DFT results

| Formula | Symmetry | Case | measured | Method | Remark | Result |
|---|---|---|---|---|---|---|
| ordered Sn0.2Ge0.6Si0.2 | Cm | As_Ge defect (site 4 of 6), site fraction 1/18 | - | r2SCAN meta-GGA | - | cell parameter a 13.61 Å; lattice parameter b 4.138 Å; unit-cell edge length c 10.07 Å; mean distance between the dopant and its 4 nearest neighbours 2.531 Å; lattice volume change on a per-atom basis 1.047 % |
| Nb2Ni2GeSi | P4mm | Si_Ge[0] defect, periodic cell with 24 atoms | - | SCAN+rVV10 | - | near-Fermi-level density of states (DOS, window half-width ≈ 0.4 eV) 0.672 states/eV per atom |
| V2MoB4 | Immm | (100) face, film 4.5 angstroms in thickness | - | r2SCAN+SOC | - | computed Eg 0.0 eV |
| Mg2RuPt9 | P4/mmm | B_i[0] defect, periodic cell with 24 atoms | - | DFT (PBEsol) | - | near-Fermi-level density of states (DOS, window half-width ≈ 0.4 eV) 0.868 states/eV per atom |
| Mg2Au9 | P-1 | Vac_Mg[0] defect, 33-atom supercell, Mg-rich conditions | - | SevenNet-0 (machine-learned potential) | - | E_form 1.9 eV |
| ordered AlP0.6As0.4 | C2 | (100) face, film 17.6 angstroms in thickness | - | rSCAN | doubtful: it includes the strain energy of another functional's geometry | surface energy σ 1.6 J/m² |
| TiSn3S5Se3 | P1 | neutral Se vacancy (site 2 of 3), 24-atom cell, from the pure elements | - | optB88-vdW | doubtful: it includes the strain energy of another functional's geometry | E_form 1.0 eV |
| Hf3Fe8Sn | Cm | Cu_Fe defect (site 2 of 4), site fraction 1/24 | - | DFT (PBEsol) | - | near-Fermi-level density of states (DOS, window half-width ≈ 0.4 eV) 0.864 states/eV per atom; near-EF spin polarization -7.21 %; net spin magnetization integrated over the cell 36.12 μ_B; maximum spin magnetic moment on a single atom 1.821 μ_B |
| Ta2AuAl | I4/mmm | - | - | DFT (PBEsol) | - | bulk modulus 193 GPa |
| Ag2HgSiSe3Te | Cm | (010) face, film 8.3 angstroms in thickness | - | r2SCAN+SOC | - | ionization energy 5.8 eV |
| perovskite lanthanum scandate | - | Hf_Sc defect, site fraction 1/8 | - | r2SCAN meta-GGA | - | cell parameter a 5.809 Å; lattice parameter b 8.104 Å; unit-cell edge length c 5.697 Å; mean distance between the dopant and its 6 nearest neighbours 2.087 Å; lattice volume change on a per-atom basis 0.660 % |
| TiBr2I | Cmcm | Sn_Ti defect, site fraction 1/8 | - | r2SCAN+rVV10 | doubtful: the cells may be in different spin or electronic states, so their differences needn't come from the stated change | near-Fermi-level density of states (DOS, window half-width ≈ 0.4 eV) 0.292 states/eV per atom; near-EF spin polarization 48.74 %; net spin magnetization integrated over the cell 2.023 μ_B; maximum spin magnetic moment on a single atom 0.960 μ_B |
| Mg4Sc6HfZr | I4/mmm | - | - | HSE06 hybrid DFT | - | bulk modulus 58 GPa |
| Sc4SbTe3 | C2/m | I_Te defect (site 1 of 2), site fraction 1/18 | - | r2SCAN meta-GGA | - | substitution energy E_sub 1.1 eV |
| Y5NiAu4 | P4/mmm | - | - | AM05 | - | computed Eg 0.0 eV |
| SnTeS4 | - | Te_S[0] defect (next to 1 Sn and 2 Te) in a sheet, periodic cell with 36 atoms | - | DFT (PBEsol) | doubtful | ionization energy 5.9 eV |
| Ga4AlPSb4 | R3m | (11-20) surface, 8.5 Å film | - | r2SCAN+SOC | doubtful: it includes the strain energy of another functional's geometry | surface energy σ 0.5 J/m² |
| HfTaAu | P4/nmm | (100) surface, 8.6 Å film | - | r2SCAN+SOC | doubtful: it includes the strain energy of another functional's geometry | surface energy σ 2.3 J/m² |
| SnGe8Si3 | Pmm2 | Vac_Ge[0] defect (site 6 of 8), 24-atom supercell, referenced to the pure elements | - | optB88-vdW | - | E_form 1.4 eV |
| zircon (ZrSiO4) | - | W_Si defect, site fraction 1/6 | undoped ZrSiO4 (I41/amd): band gap = 7.1 eV (estimate from synchrotron-excited luminescence spectra) | DFT (PBEsol) | - | computed largest eigenvalue gap in the neighborhood of the Fermi level 3.103 eV; computed E_LUMO − E_HOMO 0.560 eV |
| HfZrTiTe6 | Cm | - | - | rev-vdW-DF2 | - | mean atomic volume 29 Å3/atom |
| beta-gallium(III) oxide | C2/m | Rh_Ga defect (6-fold site), site fraction 1/12 | - | SOGGA11 | doubtful: it includes the strain energy of another functional's geometry | substitution energy E_sub 3.0 eV |
| La3Zn2Ga | Cmmm | - | - | HSE06 hybrid DFT | - | computed Eg 0.0 eV |
| VCr8 | I4/mmm | (110) surface, 12.0 Å film | - | HSE12s | - | work function 4.7 eV |
| MoPAs | Cmc21 | (010) face, film 17.2 angstroms in thickness | - | r2SCAN meta-GGA | - | work function 4.8 eV |
| La3In4Ge | I4/mcm | Tl_In defect, site fraction 1/16 | - | r2SCAN meta-GGA | - | cell parameter a 8.681 Å; unit-cell edge length c 12.19 Å; lattice volume change on a per-atom basis 0.087 % |
| BaSrIrGa | R3m | - | - | HSEsol+SOC | - | computed Eg 0.0 eV |
| Ta7Mo | Pmmm | vanadium incorporated on the tantalum sublattice (site 4 of 5), site fraction 1/28 | - | DFT (PBEsol) | - | near-Fermi-level density of states (DOS, window half-width ≈ 0.4 eV) 1.160 states/eV per atom |
| ordered Sc0.2Al0.8N | Cm | Vac_Al[0] defect (site 1 of 4), periodic cell with 50 atoms | - | DFT (PBEsol) | - | net spin magnetization integrated over the cell 3 μ_B; maximum spin magnetic moment on a single atom 0.540 μ_B |
| YInSnBr6 | P312 | (11-20) face, film 14.8 angstroms in thickness | - | SOGGA | - | conduction band minimum below the vacuum level 3.2 eV |
| YWO4 | Cmmm | Vac_O[0] defect (3-fold site), periodic cell with 24 atoms | - | DFT (PBEsol) | - | near-Fermi-level density of states (DOS, window half-width ≈ 0.4 eV) 0.409 states/eV per atom |
| ScZrSe | P4/nmm | - | - | DFT (PBEsol) | - | bulk modulus 89 GPa |